First-principles data

InNbO4 in P2/c / revPBE / K0: 152 GPa; vs experiment: bulk modulus = 179 GPa (wolframite)
orthorhombic LaGaO3 in Pnma / revPBE, under hydrostatic pressure / K0: 143 GPa; vs experiment: bulk modulus = 165 GPa (second-order Birch-Murnaghan fit to published V-P data)